Calculated properties

[PET-OMat-S (machine-learned potential)] Hf3ZnAl3Si2 in No. 189: formation energy = -0.4 eV/atom
[MS-PBEl] Si6SnC2Ge3 in No. 42: electron effective mass = 0.21 m_e
[rMS-RPBEl] YBi2O4Br in P4/mmm: volume = 18 Å³/atom [expt.: volume 17.10 Å³/atom (diffraction)]
[DFT (LDA)] SrCaAu2Al2 in No. 164: density of states within about 0.2 eV of the Fermi level = 0.632 states/eV per atom
[DFT (PBEsol)] silver lanthanum molybdate (LaAgMo2O8) in No. 82, at 10 GPa: lowest optical phonon at the zone centre (negative if imaginary) = 68.99 cm⁻¹, mean electronic relative permittivity = 5.819, long-wavelength refractive index (mean over directions) = 2.412, birefringence (extraordinary less ordinary index) = -0.065
[hybrid DFT (HSE06)] K2TlTaSe4 in No. 121: computed band gap = 3.0 eV
[PET-MAD-S 1.6 (machine-learned potential)] wurtzite BeS in P63mc, +1% biaxial strain in the (0001) plane: volume = 15 Å³/atom
[r²SCAN+D3(BJ)] strontium metavanadate (SrV2O6) in No. 12: volume = 13 Å³/atom [expt.: SrV2O6 (Pnma): volume 12.49 Å³/atom (diffraction)]
[PET-OMat-S (machine-learned potential)] wurtzite SiGe in P63mc, -1.2% biaxial strain in the (0001) plane: energy relative to the unstrained cell = 3.707 meV/atom, mean in-plane stress, positive in tension = -2.298 GPa
[r²SCAN+D4] H5NCl2 in Imm2 (remark: doubtful: it includes the strain energy of another functional's geometry): formation energy = -0.7 eV/atom
[HSE12s+SOC] Cs2KNaOAt2 in Immm: elastic Debye temperature = 93.20 K
[HSE12] BiSbSeTe2 in P2/m, +1.5% uniaxial strain along [010], other dimensions held: computed smallest direct gap = 0.625 eV